First-principles data

[PBEsol] Cd₂HgS₂Se (P3m1): atomic volume = 26.2 Å³/atom
[LDA] In3PAs2 (C2), C2 order with 50% unlike pairs: atomic volume = 26.6 Å³/atom
[PBEsol] ordered Cd₀.₅Mg₀.₅S₀.₅Se₀.₅ (Pmm2): atomic volume = 25.2 Å³/atom
[PBE] ordered In₀.₇₅Ga₀.₂₅N (P3m1): atomic volume = 14.9 Å³/atom
[PBE] K₂SnTe₃ (potassium tin telluride) (Cmce): atomic volume = 37.8 Å³/atom [observed: volume = 36.01 Å³/atom (170 K, diffraction)]
[MS2] ordered Ga₀.₅Al₀.₅N (P3m1), uniaxial strain ε = +2% along [0001]: atomic volume = 11.3 Å³/atom
[PBEsol] TiRu2Al (P4/mmm), +3% uniaxial strain along [001]: atomic volume = 13.9 Å³/atom
[PBEsol] ordered Ga₀.₈₇₅Al₀.₁₂₅P₀.₃₇₅As₀.₆₂₅ (Pm), (001) biaxial strain, ε = +2%: atomic volume = 22.4 Å³/atom
[SCAN] IrSn₂ intermetallic (Fm3̄m): atomic volume = 20.8 Å³/atom [observed: volume = 21.22 Å³/atom (diffraction)]
[PET-OMAD-S+D3(BJ) (machine-learned potential)] Ga3As2Sb (I-4m2): atomic volume = 23.7 Å³/atom
[LDA] CaEuTi₂O₆ (calcium europium titanium oxide) (I4̄2m): atomic volume = 11.0 Å³/atom
[revTPSS] VMo₄Si₁₀ (vanadium molybdenum silicide) (I4/mmm), at a pressure of 7.5 GPa: atomic volume = 12.7 Å³/atom